Simulation summary

We ran PBEsol on monoclinic Ca₂TiSnPN₃ (space group Pm) (-1.2% biaxial strain in the (001) plane) and found that its average volume per atom is 14.4 Å^3/atom.

When orthorhombic ordered CdS₀.₂Te₀.₈ (space group Imm2) is calculated with GW (G₀W₀@r²SCAN), the calculated energy gap is 1.57 eV.

When monoclinic Hg₃SnSe₂Br₆ (space group C2/m) is calculated with PET-MAD-S 1.6 (machine-learned potential), the bulk modulus is 22 GPa.

When orthorhombic Ca₃LaNP₂ (space group Immm) is calculated with MACE-MPA-0+D3(BJ) (machine-learned potential), the average volume per atom is 23.2 Å^3/atom.

We ran PET-OMat-S (machine-learned potential) on A15 Zr₃Au (space group Pm3̄n) (+3% biaxial strain in the (111) plane) and found that its energy difference ΔE with respect to the unstrained lattice is 19.71 meV per atom and its mean in-plane stress (negative in compression) is 5.008 GPa.

We ran TASK on tetragonal Cu₂CdSiSe₄ (space group I4̄2m) and found that its directional harmonic mean hole mass ⟨1/mh*⟩⁻¹ is 0.463 mₑ.

We ran PET-OMat-S (machine-learned potential) on Ba2PtNiO6 (space group Fm-3m) and found that its bulk modulus is 119 GPa.

We ran MACE-MPA-0 (machine-learned potential) on monoclinic Hg₂Tl₄SeS (space group P2/m) (remark: doubtful: it relaxed to a cell whose proportions differ from the given one's by over 8%) and found that its average volume per atom is 35.6 Å^3/atom.

We ran HSE06 on trigonal ordered YAs₀.₅Sb₀.₅ (space group P3m1) and found that its calculated energy gap is 0.00 eV.

We ran PET-OMat-S (machine-learned potential) on TaIrGe (space group P-42m) and found that its shear modulus (VRH average) is 59.50 GPa, its isotropic Young's modulus in the Voigt–Reuss–Hill (VRH) scheme is 160.2 GPa, its elastic stiffness constant C11 is 245.0 GPa, its elastic stiffness constant C12 is 145.8 GPa, its elastic stiffness constant C13 is 132.5 GPa and its elastic stiffness constant C33 is 252.7 GPa.

When rhombohedral KPrS₂ (space group R3̄m) (-1.6% biaxial strain in the (0001) plane) is calculated with SevenNet-l3i5 (machine-learned potential), the average volume per atom is 28.2 Å^3/atom. When unstrained KPrS2 (R-3m) is measured, the volume is 27.77 Å³/atom (302 K, diffraction).

When wolframite-type NiMoO₄ is calculated with LDA (remark: doubtful: it includes the strain energy of another functional's geometry), the ΔHf is -1.82 eV/atom. In experiments on NiMoO4 (C2/m), the formation enthalpy is -251.3 kcal/mol, or -1.816 eV/atom (298 K).